Simulation summary

| Formula | Space group | Case | Functional | Result | experiment |
|---|---|---|---|---|---|
| Ga₃Al₃AsP₅ | P1 | at 2 GPa | GLLB-SC | calculated VBM–CBM gap 2.52 eV | - |
| In₂AsSb | P3m1 | - | PBEsol0 | calculated VBM–CBM gap 0.00 eV | InAs0.50Sb0.50 (alloy, zinc blende, F-43m): band gap 0.11 eV (film, 5 K, magneto-infrared transmission) |
| In₂NP | R3m | +2% biaxial strain in the (0001) plane | DFT-PBE | elastic strain energy 7.259 meV atom⁻¹; direction-averaged in-plane stress σip (positive for tension) 2.772 GPa | - |
| NiCuIn₄ | I422 | - | MACE-MPA-0 (machine-learned potential) | average volume per atom 19.4 A^3/atom | - |